First-principles data

Formula	Symmetry	Case	Functional	Remark	Result	observed
triclinic Al₇InMgLa₇O₂₄	P1	-	r²SCAN	the magnetic order is undecided	largest atom-resolved magnetic moment 0.14 Bohr magnetons; spontaneous magnetization 0.03 T; absolute spin polarisation at the Fermi level 77 %	-
(111) cubic platinum tin selenide PtSnSe surface	P2₁3	-	r²SCAN	may be polar	surface energy γ 1.02 J/m²	-
SrPtZn	Cmcm	(011) surface	r²SCAN	-	surface energy γ 0.75 J/m²	-
Zr6ZnGa	Pm-3	-	r²SCAN	-	V/N 20.7 A^3/atom	-
rhombohedral calcium chromium fluoride CaCrF₆	R3̄	-	r2SCAN+U	-	B0 12 GPa	-
orthorhombic sodium lutetium titanium oxide NaLuTi₂O₆	Pmn2₁	-	G₀W₀@r2SCAN (with r2SCAN's spin-orbit coupling added)	-	smallest direct bandgap in single-shot GW (G₀W₀) with spin–orbit effects 4.40 eV; calculated energy difference between the lowest direct and fundamental quasiparticle gaps (G₀W₀ including spin–orbit coupling) 0.02 eV	-
tetragonal InCuGeSe₄	I4̄	-	r²SCAN	-	magnetic moment per atom 0.00 μ_B/atom	-
(010) orthorhombic magnesium cadmium sulfide Mg₂CdS₃ surface	Fdd2	-	r2SCAN+rVV10	-	electron affinity χ from a semilocal functional 3.66 eV; semilocal ionization energy 6.73 eV	-
monoclinic HfGe₂O₆	C2/c	-	HSE06	-	calculated Eg^dir 6.00 eV; calculated SOC-corrected band gap 5.99 eV; mass per unit volume 5.48 g/cm^3; energy relative to the most stable decomposition products 25 meV per atom	-
triclinic RuTe₇Se₃₂	P1	-	r2SCAN+rVV10	-	mass per unit volume 4.76 g/cm^3; energy relative to the most stable decomposition products 136 meV per atom; cohesive energy (E_coh) 2.66 eV atom⁻¹	-
orthorhombic erbium vanadium oxide ErVO₃	Pnma	-	r2SCAN+U	-	OH adsorption free energy -0.87 eV; OER overpotential 1.69 V; ΔG_O* − ΔG_OH* 0.25 eV; absolute difference between 1.6 eV and the free energy change of the OH-to-O step 1.35 eV	-
(001) monoclinic silver tin antimonide AgSn₂Sb₃ surface	Cc	-	r²SCAN	-	surface energy γ 0.43 J/m²	-
alpha-germanium monosulfide	-	-	HSE06	-	calculated Eg^dir 1.70 eV	smallest direct gap 1.59 eV (single crystal, 295 K, photoreflectance)
monoclinic Rb₂SHI	P2₁/m	-	r2SCAN+rVV10	-	B0 13 GPa	-
monoclinic BiSb₃F₂₀	C2	-	an optimally tuned hybrid with spin-orbit coupling	-	calculated energy band gap 7.32 eV	-
rhombohedral barium calcium hafnium oxide BaCaHf₇O₁₆	R3	-	r2SCAN0	-	calculated energy band gap 7.14 eV	-